## TiVO4(010) surface [Cmmm], 13.0 Å film
DFT-LDA results
work function φ: 5.50 eV

## NiCu3 [C2/m]
DFT-LDA results
volume: 10.6 Å^3/atom

## bismuth arsenide (BiAs) [C2/m], (100) slab, 14.4 Å film
DFT (PBEsol) results
surface energy γ: 0.29 J/m^2

## In2PAs [R3m]
PET-OMat-S+D3(BJ) (machine-learned potential) results
volume: 27.0 Å^3/atom

## HfZr3O8 [Amm2], neutral O vacancy (site 1 of 6), 24-atom cell, from the pure elements
DFT (PBE) results
defect formation energy: 5.85 eV

## Cd4ZnS3Se2 [Cm], Cl substituting for S (site 1 of 3), 1 in 9
vdW-DF results
remark: doubtful
net μ_spin per cell: 0.000 μ_B
largest atomic spin magnetic moment: 0.000 μ_B

## GaB3P4 [P-43m]
DFT (PBE) results
remark: doubtful: it includes the strain energy of another functional's geometry
E_mix (ref. BP and GaP, both F-43m): 223.1 meV/atom

## HfTi7Si8 [Pm], substitutional aluminum on the silicon site (AlSi) (site 8 of 8), 3.12% Al
r2SCAN meta-GGA results
lattice constant a: 8.254 Å
b-axis length: 3.655 Å
unit cell dimension c: 8.292 Å
average distance from the dopant site to its 9 nearest neighbors: 2.636 Å
change in average atomic volume: 0.408 %

## perovskite sodium antimonate [Pnma]
r2SCAN meta-GGA results
volume: 11.3 Å^3/atom
expt.: volume = 11.21 Å³/atom (diffraction)

## CuInSSe [Pmm2], neutral vacant selenium site (VSe), 32-atom cell, from the pure elements
DFT (PBEsol) results
defect formation energy: 1.77 eV

## NaSnN [P6_3mc], substitutional indium on the tin site (InSn), 1 in 8
r2SCAN meta-GGA results
energy of substitution: 0.70 eV

## Si2GeSn [P3m1], neutral vacant silicon site (VSi) (next to 1 Ge and 3 Sn), 36-atom cell, from the pure elements
r2SCAN meta-GGA results
remark: doubtful
defect formation energy: 1.26 eV

## InAl4P5(11-20) surface [R3m], 7.8 Å film
PET-OMat-S (machine-learned potential) results
surface energy γ: 0.77 J/m^2

## YNiAl [P31m], substitutional lithium on the nickel site (LiNi) (9-fold site), 1 in 9
r2SCAN meta-GGA results
mean density of states in a window of roughly ±0.4 eV centred on EF: 0.695 states/eV per atom

## TiMoSi4(001) surface [P2/c], 11.8 Å film
DFT (PBE) results
mean density of states in a window of roughly ±0.2 eV centred on EF: 0.472 states/eV per atom

## Ta2WMoSi8 [Cmm2], Nb substituting for Ta (site 1 of 2), 25% Nb
DFT-LDA results
mean density of states in a window of roughly ±0.4 eV centred on EF: 0.252 states/eV per atom